DFT results

r²SCAN predicts that rhombohedral IrBO3 (R-3c) has a calculated density of 9.05 g cm⁻³, an energy relative to competing phases of 102 meV per atom and a cohesive energy Ec of 5.96 eV/atom.
r²SCAN predicts that tetragonal Mn2Pt4P (I4/mmm) has a volume per atom of 15 Å^3/atom.
r2SCAN+D4 predicts that rhombohedral PtSe2 (R-3m) has a frequency of the highest optical mode at q = 0 neglecting LO–TO splitting of 230 1/cm.
r²SCAN gives Tl2Ba2O3 (I213) a bulk modulus B of 52 GPa, a shear modulus G of 30 GPa and a tensile modulus of 75 GPa.
r2SCAN+rVV10 predicts that trigonal MgHf2N3 (P-3m1) has a net spin moment of 0.0 μ_B/atom.
r²SCAN gives orthorhombic CaPtAl2 (Cmcm) a net spin moment of 0.0 μ_B/atom.
r²SCAN predicts that orthorhombic CaCd2 (Imma) has a ΔHf of -0.4 eV/atom.
r²SCAN predicts that cubic AcB6 (Im-3m) has a lowest plasma energy Ep over electric-field directions of 6.97 eV, a solar absorptivity of a planar surface of 28 %, a −ε′/ε″ (555 nm) of 1.49, a reflectance R at λ = 555 nm of 76 %, a T_vis (daylight, 10 nm thick film) of 36 % and a polarised reflectance contrast ΔR at 555 nm of 0 points.
DD-r2SCANH with spin-orbit coupling predicts that LuSbO4 (I41/a) has a theoretical E_gap of 5.2 eV.
GGA-PBE gives LuYRh2 (Fm-3m) a theoretical E_gap of 0.0 eV.
r²SCAN gives RbAgBi2O4 (P-3m1) a volume per atom of 19 Å^3/atom.
HSE predicts that K2Ti(BO3)2 (R-3m) has a theoretical minimum direct band gap of 3.67 eV, a calculated density of 3.07 g cm⁻³ and an energy relative to competing phases of 23 meV per atom.
r²SCAN predicts that LiSrP (P63/mmc) has a r2SCAN high-frequency relative permittivity of 6.97.
GGA-PBE predicts that orthorhombic HgSi2O4 (Imma) has a hole density-of-states effective mass of 3.49 m0, a splitting between the top two valence bands at the VBM of 2.40 eV and a minimum energy spacing between the highest and second-highest valence bands near the band edge of 2.03 eV.
r2SCAN+rVV10 gives cubic NaTaXe2Cl6 (Fm-3m) a calculated density of 3.74 g cm⁻³, an energy relative to competing phases of 64 meV per atom and a cohesive energy Ec of 3.14 eV/atom.
HSE gives KInS2 (I-42d) a theoretical E_gap of 2.9 eV.
PBEsol, at 300 K with vibrations predicts that Sm3SnC (Pm-3m) has a PBEsol volume at 300 K including vibrational effects of 24.57 Å^3/atom.
HSE gives tetragonal K2HgSnTe4 (I-42m) a ΔHf of -0.7 eV/atom.
G0W0@r2SCAN gives hexagonal NaBaPdH3 (P6_3/mmc) a lowest direct QP gap from one-shot GW starting from r2SCAN of 3.02 eV and a difference between the direct and fundamental band gaps (G0W0 from r2SCAN) of 0.36 eV.
r²SCAN predicts that NaSb(BO3)2 (R-3) has a theoretical minimum direct band gap of 4.81 eV.
r2SCAN+rVV10 predicts that monoclinic Ba2As3P4Br (P2_1/m) has a volume per atom of 27 Å^3/atom.
an independent-particle absorption spectrum (r2SCAN+rVV10, shifted to HSE06's gap) gives vacancy-ordered double perovskite Cs2SnCl6 a Δn at 589 nm of 0.000, an index of refraction n for 589 nm light of 1.77 and a theoretical absorption onset relative to the band gap of 0.36 eV. As measured, it has a refractive index of 1.672 (cubic, at 589 nm).
r²SCAN gives Ca2N (I41/amd) a volume per atom of 22 Å^3/atom. When Ca2N (R-3m) is measured, the volume is 24.02 Å³/atom (298 K, diffraction).
r2SCAN, from the optical spectrum predicts that Y2Mg2Ru (I4/mmm) (wavelength: 633, thickness: 10) has a Drude plasma frequency of 4.50 eV.
r2SCAN+rVV10 predicts that LiHfS2 (R-3m) has a lowest plasma energy Ep over electric-field directions of 1.90 eV, a solar absorptivity of a planar surface of 54 %, a −ε′/ε″ (633 nm) of 0.00 and a reflectance R at λ = 633 nm of 38 %.
HSE gives Sr2ScSbO6 (P21/c) a theoretical minimum direct band gap of 5.72 eV.
r2SCAN+rVV10 with independent particles and HSE06's gap, at 589 nm predicts that triclinic KNb2Cl11 (P-1) has a refractive-index anisotropy Δn at 589 nm (when below the direct energy gap) of 0.117 and a real part of the refractive index at 589 nm (provided the direct gap exceeds the photon energy) of 2.17.
rev-vdW-DF2 gives trigonal PbBr2 (P-3m1) a ΔHf of -0.9 eV/atom. Experiment gives PbBr2 (orthorhombic, Pnma) a formation enthalpy of -278.7 kJ/mol (298 K).
r²SCAN gives orthorhombic KNa(N3)2 (Cmme) (remark: without LO-TO splitting) an ω_max(Γ) of 2180 1/cm.
r2SCAN+rVV10 predicts that rhombohedral Hg5O (R-3m) has a lowest optical phonon frequency ω_opt(Γ) of 2 1/cm and a frequency of the highest optical mode at q = 0 neglecting LO–TO splitting of 247 1/cm.
scattering in proportion to the density of states in PBEsol with spin-orbit coupling predicts that trigonal TbAlGeTe (P3m1) (temperature: 300, doping: 20) has a thermopower at 300 K for electron doping of 10²⁰ cm⁻³ in the DOS scattering model of -3 μV K⁻¹ and a S (p = 10²⁰ cm⁻³, T = 300 K, τ⁻¹ ∝ DOS) of 39 μV K⁻¹.
HSE06, of the electrons alone, at long wavelengths gives β-Rb2C2O4 a double refraction of 0.152 and a refraction index of 1.513.